Computed values

Formula; Space group; Case; Functional; K_0 [GPa]; measured
HfZrB2; P4/mmm; -; MACE-MPA-0 (machine-learned potential); 157; -
wurtzite CdTe; -; external pressure of 3 GPa; GGA-PBEsol; 55; CdTe (phase not stated) at ambient pressure: bulk modulus = 42.4 GPa (298 K, adiabatic, from measured elastic constants)
C2NbSi; P-4m2, No. 115; -; PET-OMAD-S (machine-learned potential); 199; -
BaMg2Sb2; P-3m1, No. 164; -; DFT-LDA; 43; -
Al2NiOs; P4/mmm, No. 123; -; PET-OMAD-S (machine-learned potential); 197; -
rutile GeO2; -; external pressure of 3 GPa; GGA-PBEsol; 245; GeO2 (rutile type, P42/mnm): bulk modulus = 265 GPa (K' fixed at 4, high-pressure X-ray diffraction)
CdO2Zn; P-4m2, No. 115; -; GGA-PBEsol; 123; -
CdHgSeTe; R3m, No. 160; -; GGA-PBEsol; 46; -
Mg3PbSe4; Pm-3m, No. 221; -; DFT-LDA; 64; -
Mg2SeTe; Cm, No. 8; -; GGA-PBEsol; 41; -
YAgO2; P63/mmc; -; PET-OMAD-S (machine-learned potential); 114; -
rock-salt LaSb; Fm-3m; -; MACE-MPA-0 (machine-learned potential); 50; bulk modulus = 71.5 GPa (powder, high-pressure X-ray diffraction)